DFT results

Compound  Symmetry  System  Method  Remark  Result  experiment
LaYNi4Sn2  P-6m2  -  r²SCAN  -  lattice parameter a 4.353 angstrom; lattice parameter c 9.186 angstrom; mass per unit volume 7.712 g/cm^3; mean distance to the closest neighbouring atom 2.648 angstrom; closest atom–atom distance 2.574 angstrom  -
PdCo$_{2}$Fe$_{3}$  P4/mmm  substitutional platinum on the iron site (Pt$_\text{Fe}$) (site 3 of 3), 16.7% Pt substitution  GGA-PBEsol  -  lattice parameter a 2.715 angstrom; lattice parameter c 19.60 angstrom; mean dopant-site bond length (CN = 14) 2.735 angstrom; relative change in mean atomic volume 2.701 %  -
Cs$_{2}$SiF$_{6}$  Fm-3m  substitutional gallium on the silicon site (Ga$_\text{Si}$), site fraction 1/4  r²SCAN  -  lattice parameter a 8.895 angstrom; mean dopant-site bond length (CN = 6) 1.896 angstrom; relative change in mean atomic volume 1.046 %  -
LaZr8  I4/mmm  -  r²SCAN  -  lattice parameter a 9.828 angstrom; lattice parameter c 4.532 angstrom; mass per unit volume 6.591 g/cm^3; mean distance to the closest neighbouring atom 3.175 angstrom; closest atom–atom distance 3.123 angstrom  -
trigonal TlScGeBr₆  P312  Tl-site In (In(Tl)), 1/6 substitution  r²SCAN  -  lattice parameter a 7.083 angstrom; lattice parameter c 7.147 angstrom; mean dopant-site bond length (CN = 6) 3.288 angstrom; relative change in mean atomic volume -0.246 %  -
ZnFeSc$_{2}$C  C2/m  -  r²SCAN  -  lattice parameter a 6.445 angstrom; b-axis lattice constant 6.444 angstrom; lattice parameter c 3.603 angstrom; mass per unit volume 4.952 g/cm^3; mean distance to the closest neighbouring atom 2.213 angstrom; average distance from C to its 2 nearest neighbors 1.802 angstrom  -
Al$_{2}$GaPSb$_{2}$  P1  substitutional selenium on the antimony site (Se$_\text{Sb}$) (site 2 of 4), site fraction 1/8  r²SCAN  -  lattice parameter a 4.201 angstrom; b-axis lattice constant 7.224 angstrom; lattice parameter c 11.00 angstrom; mean dopant-site bond length (CN = 4) 2.589 angstrom; relative change in mean atomic volume -1.414 %  -
Ga$_{4}$Pt$_{23}$CuMg$_{4}$  I4/mmm  -  r²SCAN  -  lattice parameter a 7.847 angstrom; lattice parameter c 15.55 angstrom  -
B2 FeCo  Pm-3m  substitutional vanadium on the cobalt site, site fraction 1/16  GGA-PBEsol  doubtful  lattice parameter a 2.803 angstrom; mean dopant-site bond length (CN = 8) 2.430 angstrom; relative change in mean atomic volume 0.097 %  -
L12 Ni$_{3}$Pt  Pm-3m  substitutional niobium on the platinum site (Nb$_\text{Pt}$), site fraction 1/8  r²SCAN  -  lattice parameter a 3.625 angstrom; mean dopant-site bond length (CN = 12) 2.555 angstrom; relative change in mean atomic volume 0.173 %  -
Al$_{3}$Ga$_{2}$Zr  C2/c  -  r²SCAN  -  lattice parameter a 5.603 angstrom; b-axis lattice constant 9.300 angstrom; lattice parameter c 7.800 angstrom; mass per unit volume 5.092 g/cm^3; mean distance to the closest neighbouring atom 2.665 angstrom; lattice parameter β (conventional cell) 90.43 °  -
In3Ga5Se6S2  Pm  Si substituting for Ga (site 4 of 5), 1 in 10  r2SCAN+D3(BJ)  -  lattice parameter a 6.619 angstrom; b-axis lattice constant 3.845 angstrom; lattice parameter c 16.14 angstrom; mean dopant-site bond length (CN = 4) 2.319 angstrom; relative change in mean atomic volume -0.059 %  -
As  Imma  -  r2SCAN+D3(BJ)  -  lattice parameter a 3.682 angstrom; b-axis lattice constant 5.465 angstrom; lattice parameter c 4.219 angstrom; mass per unit volume 5.863 g/cm^3; mean distance to the closest neighbouring atom 2.470 angstrom; average distance from As to its 6 nearest neighbors 2.801 angstrom  As (trigonal, R-3m): density 5.7 g/cm³ (298 K)
NbTi$_{2}$Zr$_{2}$N$_{5}$  R3m  -  r²SCAN  -  lattice parameter a 3.118 angstrom; lattice parameter c 38.34 angstrom  -
ZrVN2  I41/amd  Co substituting for V, 1 in 8  r²SCAN  not the ground state  lattice parameter a 4.445 angstrom; lattice parameter c 8.789 angstrom; mean dopant-site bond length (CN = 6) 2.260 angstrom; relative change in mean atomic volume -0.028 %  -
PtFrF$_{6}$  R-3m  substitutional cobalt on the platinum site (Co$_\text{Pt}$), site fraction 1/4  GGA-PBEsol  -  lattice parameter a 5.706 angstrom; lattice parameter c 15.76 angstrom; mean dopant-site bond length (CN = 6) 1.759 angstrom; relative change in mean atomic volume -1.730 %  -
Fe$_{5}$Si$_{3}$  Im-3m  substitutional manganese on the iron site (Mn$_\text{Fe}$) (next to 8 Fe), 5% Mn substitution  GGA-PBEsol  -  lattice parameter a 5.484 angstrom; mean dopant-site bond length (CN = 8) 2.376 angstrom; relative change in mean atomic volume 0.094 %  -
Al$_{5}$S$_{8}$  F-43m  substitutional phosphorus on the sulfur site (P$_\text{S}$) (3-fold site), site fraction 1/32  r²SCAN  -  lattice parameter a 9.995 angstrom; mean dopant-site bond length (CN = 3) 2.186 angstrom; relative change in mean atomic volume 3.318 %  -
In3Al4P4Sb3  R3m  -  GGA-PBEsol  -  lattice parameter a 4.153 angstrom; lattice parameter c 72.70 angstrom  -
NiTi$_{5}$Zr$_{2}$Si$_{8}$  Pm  -  r²SCAN  -  lattice parameter a 6.477 angstrom; b-axis lattice constant 3.669 angstrom; lattice parameter c 10.21 angstrom  -
orthorhombic NiMnGe  -  -  r²SCAN  -  lattice parameter a 6.112 angstrom; b-axis lattice constant 3.662 angstrom; lattice parameter c 7.053 angstrom  a = 6.041, b = 3.717, c = 7.078 Å (100 K, synchrotron powder XRD, on the paper's own axes)
Cu$_{3}$Ni$_{3}$Co  R3m  -  r²SCAN  -  lattice parameter a 2.482 angstrom; lattice parameter c 43.06 angstrom  -
CoCsS$_{2}$  Immm  substitutional antimony on the sulfur site (Sb$_\text{S}$) (site 1 of 2), site fraction 1/16  r²SCAN  -  lattice parameter a 5.400 angstrom; b-axis lattice constant 7.204 angstrom; lattice parameter c 12.17 angstrom; mean dopant-site bond length (CN = 2) 2.438 angstrom; relative change in mean atomic volume 0.398 %  -
BiRhMg$_{2}$O$_{6}$  R3  -  r²SCAN  -  lattice parameter a 5.264 angstrom; lattice parameter c 14.08 angstrom  -